Computed values

At the BEEF-vdW level, AuNa3O [Pm-3m] (remark: without LO-TO splitting) shows a top zone-centre optical mode of 339 cm⁻¹.

According to DFT-HSE06, CoH6Lu [R-3m] has a calculated electronic band gap of 2.2 eV.

At the DFT-r2SCAN level, Al2GaInN4 [R3m] (-3.6% biaxial strain in the (0001) plane) shows a strain energy of 43.16 meV/atom and a ⟨σ∥⟩ (tension positive) of -16.80 GPa.

According to DFT-PBEsol, Ba2GaNbO6 [Fm-3m] (+1.5% biaxial strain in the (111) plane) (remark: without LO-TO splitting) has a top zone-centre optical mode of 743 cm⁻¹.

According to GAM, Cs2KMoBrF5 [I4mm] has a largest single-site spin moment (m_max) of 2.631 Bohr magnetons.

According to GLLB-SC, SeZn (+1.5% uniaxial strain along [110]) has a calculated electronic band gap of 2.2 eV. Experiment gives unstrained SeZn (F-43m) a band gap of 2.6 eV (0 K).

At the PET-OMAD-S (machine-learned potential) level, Pb3SSe2 [C2/c] (remark: without LO-TO splitting) shows a top zone-centre optical mode of 175 cm⁻¹.

At the DFT-PBEsol level, C2SiTi2V [P-6m2] shows an elastic constant C33 of 370.5 GPa, an elastic constant C44 of 182.4 GPa, a Hill-averaged Poisson ratio of 0.228, an aggregate compressional wave velocity VP of 9.021 km/s, an aggregate shear-wave velocity VS of 5.352 km/s and a Debye temperature from elastic constants of 788.9 K.

At the PET-MAD-S 1.6 (machine-learned potential) level, MgAg2GeSe4 [I-4] (+0.8% uniaxial strain along [100]) shows a lowest optical phonon frequency at Γ (imaginary shown as negative) of 22.28 cm⁻¹.

At the DFT-r2SCAN level, BeHg2S5SeZn3 [Cm] shows a lowest optical phonon frequency at Γ (imaginary shown as negative) of 15.79 cm⁻¹.

At the TASK level, Al4S4SeTe [Cm] shows a calculated electronic band gap of 2.0 eV.

According to MACE-MPA-0 (machine-learned potential), C3Hf2Nb [P-3m1] has a lowest optical phonon frequency at Γ (imaginary shown as negative) of 116.6 cm⁻¹.

According to DFT-r2SCAN, Al3NP2 [P63mc] (at 5 GPa) (remark: without LO-TO splitting) has a top zone-centre optical mode of 782 cm⁻¹.

According to r2SCAN+D3(BJ)-ATM, LuNbO4 [P4/nbm] (remark: without LO-TO splitting) has a top zone-centre optical mode of 789 cm⁻¹.

At the SOGGA level, AgCd2Ga [R3m] (on the lattice of AgZn2Ga) shows a N(E) within ~0.2 eV of EF of 0.246 states/eV per atom and a Fermi-surface average of vF of 10.54 10⁵ m/s.

At the DFT-HSE06 level, MoSi2Ta3 [Fmm2] shows a calculated electronic band gap of 0.0 eV.

According to DFT-HSE06, Cu2IrGa [P4/mmm] (remark: without LO-TO splitting) has a top zone-centre optical mode of 231 cm⁻¹.

At the DFT-PBEsol level, SeTe4Zn5 [I-4] shows an average volume per atom of 27 Å3/atom.

According to DFT-PBEsol, NiSi [P4/nmm] has an average volume per atom of 11 Å3/atom. In the lab, NiSi (Pnma) shows a volume of 12.09 Å³/atom (diffraction).

According to DFT-PBEsol, HfIn4O8 [C2/m] has an arithmetic mean of the Voigt and Reuss shear moduli of 41.97 GPa, an aggregate Young's modulus Y (VRH) of 113.0 GPa, a Hill-averaged Poisson ratio of 0.346, an aggregate compressional wave velocity VP of 5.167 km/s and an aggregate shear-wave velocity VS of 2.507 km/s.

According to DFT (LDA), AlMgScY [F-43m] has an E_f of -0.3 eV atom⁻¹.

According to DFT-r2SCAN, As2Ga5P2Sb [Imm2] has an aggregate compressional wave velocity VP of 5.246 km/s, an aggregate shear-wave velocity VS of 3.082 km/s and a Debye temperature from elastic constants of 358.5 K.

According to MACE-MPA-0 (machine-learned potential), CoFeSiTi [F-43m] has an E_f of -0.7 eV atom⁻¹.

According to DFT-PBEsol, GeS2 [I-42d] (-1.2% biaxial strain in the (110) plane) has a strain energy of 0.893 meV/atom and a ⟨σ∥⟩ (tension positive) of -0.510 GPa.

At the DFT-HSE06 level, TiNiCuAl [F-43m] (+1% biaxial strain in the (001) plane, other dimensions held) (remark: without LO-TO splitting) shows a top zone-centre optical mode of 303 cm⁻¹.

According to TPSS, Al3AsSb2 [P3m1] (at 2 GPa) has a calculated lowest direct bandgap of 0.690 eV.

At the DFT-HSE06 level, tau-MnAl [P4/mmm] (-0.5% uniaxial strain along [100]) (remark: doubtful) shows a strain energy of 0.237 meV/atom and an applied uniaxial stress (σ > 0 for tension) of -0.927 GPa.

According to DFT-PBEsol, Ag2Ca4CoCuN2 [I4/mmm] (on the lattice of Sr4CoCuAg2N2) has a total magnetic moment per atom of 0.1 μB/atom.

According to r2SCAN+D3(BJ), γ-InSe [R3m] (+2.25% shear strain between [1-100] and [11-20]) (remark: without LO-TO splitting) has a top zone-centre optical mode of 228 cm⁻¹. Experiment gives unstrained InSe (γ (3R), R3m) a highest zone-centre phonon of 225 cm⁻¹ (single crystal, A1 nonpolar mode, Raman scattering).

At the DFT-PBEsol level, AlIn2O6Sc [C2/m] shows a bulk elastic modulus of 179 GPa.

At the MACE-MPA-0 (machine-learned potential) level, Co2P2Zr [P-3m1] shows a bulk elastic modulus of 152 GPa.

According to DFT-r2SCAN, MgO4W [I41/a] has a static relative permittivity of 19. In the lab, MgO4W (P2/c) shows a static permittivity of 18 (298 K, component eps11, 5-500 kHz).